When Zr3AlTe (Cmcm, #63) is calculated with HSEsol, the calculated E_gap is 0.0 eV.

Experimentally, unstrained La2O3 (P-3m1) has a band gap of 6.0 eV. When La2O3 (Pnma, #62) (under biaxial strain of +1% in the (100) plane) is calculated with PBEsol, the calculated E_gap is 2.4 eV.

When SrTaO3 (I4/mcm, #140) (ε_[110] = +1.5%, uniaxial) is calculated with PBEsol, the calculated E_gap is 0.0 eV.

When Y4Li2InGa (R-3m, #166) (using the Y4Ag2InGa cell parameters) is calculated with r²SCAN, the calculated E_gap is 0.0 eV.

In experiments on BaTiSe3 (P31c), the band gap is 0.2 eV (lowest absorption edge in polarised infrared transmission). We ran HSE06 on BaTiSe3 (I4/mcm, #140) and found that its calculated E_gap is 0.6 eV.

When Hf8Cr (I4/mmm, #139) is calculated with r2SCAN+rVV10, the calculated E_gap is 0.0 eV.

We ran MS-B86bl on MnCo3Pt2Ni2 (P-4m2, #115) (16 GPa) and found that its calculated E_gap is 0.0 eV.

We ran HSEsol on Hf4Ta4TeSe3 (I4mm, #107) and found that its calculated E_gap is 0.0 eV.

We ran HSE06 on Ag2AlGaO4 (P2/m, #10) and found that its calculated E_gap is 2.4 eV.

We ran GFN1-xTB (tight binding) on Ge3Si2C (P3m1, #156) and found that its calculated E_gap is 0.0 eV.

When Ag2Te2Se (C2/m, #12) (under biaxial strain of -3% in the (001) plane) is calculated with HSE06, the calculated E_gap is 0.0 eV.

We ran LAK on Al4NP2Sb (Amm2) (+4.5% shear strain between [010] and [001]) and found that its calculated E_gap is 0.0 eV.

We ran r2SCAN+rVV10 on Ge2S2SeTe (Cm, #8) (using the Sn2S2SeTe cell parameters) and found that its calculated E_gap is 0.0 eV.

When ZrPt2Si2 (I4/mmm, #139) (using the ZrNi2Si2 cell parameters) is calculated with LDA, the calculated E_gap is 0.0 eV.

We ran SCAN on HfInTe2 (R-3m) (on the lattice of HfInSe2) and found that its calculated E_gap is 0.0 eV.

When Ba2Bi2O5 (P2_1/c, #14) ([010] axis strained by +1.5%, remaining dimensions unchanged) is calculated with HSE06, the calculated E_gap is 3.0 eV.

We ran LDA on ScRu2Sb2 (I4/mmm, #139) and found that its calculated E_gap is 0.0 eV.

When Pt7Pd (Fm-3m, #225) (12 GPa) is calculated with OFR2, the calculated E_gap is 0.0 eV.

When NaAgZnSnS4 (I-4, #82) (under biaxial strain of +1% in the (100) plane) is calculated with DD-r2SCANH, the calculated E_gap is 2.4 eV.

Experiment gives UAsTe (UGeTe type, I4/mmm) a band gap of 0 eV (metallic, no gap). We ran HSE06 on UAsTe (P4/nmm, #129) and found that its calculated E_gap is 0.0 eV.

We ran r²SCAN on Fe3Pt2Pd (P4/mmm, #123) (120° spiral magnetic order) and found that its calculated E_gap is 0.0 eV.

When C10H10F6IN2P (C2/m, #12) (under biaxial strain of -1.5% in the (100) plane, other dimensions fixed) is calculated with r2SCAN+D4, the calculated E_gap is 3.8 eV.

We ran GW (G₀W₀@r2SCAN) on C2Cl16Si6 (P-1, #2) (1.5 GPa) and found that its calculated E_gap is 7.3 eV.

We ran HSE06 on Pb2Zn3SeTe4 (I4mm, #107) and found that its calculated E_gap is 0.0 eV.

We ran HSE12s on W2TiMoSe8 (P3m1, #156) (remark: doubtful: the gap is so narrow that the bands may be crossed or inverted) and found that its calculated E_gap is 0.1 eV.

When MgCd3S3Se (Pmmm, #47) (under biaxial strain of +1.5% in the (100) plane, other dimensions fixed) is calculated with HSE06, the calculated E_gap is 0.8 eV.

We ran HSE06 on NbRhNi2 (P4/mmm, #123) and found that its calculated E_gap is 0.0 eV.

We ran PBEsol+D3(BJ) on AgSeO3 (P2_1/m, #11) and found that its calculated E_gap is 0.6 eV.

Experiment gives Xe (solid, Fm-3m) at ambient pressure a band gap of 9.33 eV. We ran r²SCAN on Xe (Im-3m, #229) (4.5 GPa) and found that its calculated E_gap is 6.8 eV.

When C24H20O4 (P2_1/c, #14) is calculated with rVV10, the calculated E_gap is 0.4 eV.

When Sr3Tl (P4/mmm, #123) is calculated with HSE12s, the calculated E_gap is 0.0 eV.

When pyrochlore Ca2Ta2O7 is calculated with mBJ, the calculated E_gap is 3.2 eV.